Calculated properties

Ti2NbSnN (space group Cmcm)
functional: r2SCAN
mean atomic volume: 15.2 Å^3/atom

Y3IrGa3 (space group Cmcm)
functional: r2SCAN
mean atomic volume: 21.3 Å^3/atom

F8Li2Ni3 (space group P4332, no. 212)
functional: r2SCAN
mean atomic volume: 11.2 Å^3/atom

Al2Si2Tb (space group P-3m1, no. 164)
functional: vdW-DF-cx
mean atomic volume: 19.8 Å^3/atom
observed: volume 20.00 Å³/atom (diffraction)

Fe2Ge2Tb (space group I4/mmm, no. 139)
functional: r2SCAN
mean atomic volume: 16.7 Å^3/atom

Ca3Ga4O9 (space group Cmm2)
functional: r2SCAN
mean atomic volume: 13.3 Å^3/atom
observed: volume 13.39 Å³/atom (diffraction)

LuMgRbS3 (space group Cmcm, no. 63)
functional: r2SCAN
mean atomic volume: 26.2 Å^3/atom

AgCs2F6Ga (space group Fm-3m, no. 225)
functional: HSE06+D3
mean atomic volume: 16.9 Å^3/atom

Ge3La2LiNi4 (space group P-4m2, no. 115)
functional: r2SCAN
mean atomic volume: 16.9 Å^3/atom

Ag3Pd4 (space group Immm, no. 71)
functional: revTPSS
mean atomic volume: 15.4 Å^3/atom

AgGaMgSe3 (space group Cm, no. 8)
functional: r2SCAN
mean atomic volume: 25.4 Å^3/atom

La2PtO4 (space group Cmce)
functional: r2SCAN+rVV10
mean atomic volume: 15.1 Å^3/atom

β-sodium metavanadate
functional: r2SCAN
mean atomic volume: 13.7 Å^3/atom
observed: volume 13.85 Å³/atom (diffraction)

Ba3CeSe7 (space group Imm2, no. 44)
functional: r2SCAN+rVV10
mean atomic volume: 30.9 Å^3/atom

tetradymite-type Sb2SeTe2 (space group R-3m, no. 166)
functional: r2SCAN+D4
mean atomic volume: 31.3 Å^3/atom
observed: volume 30.32 Å³/atom (302 K, diffraction)

rock-salt zirconium nitride
functional: r2SCAN
mean atomic volume: 12.1 Å^3/atom
observed: volume 11.99 Å³/atom (diffraction)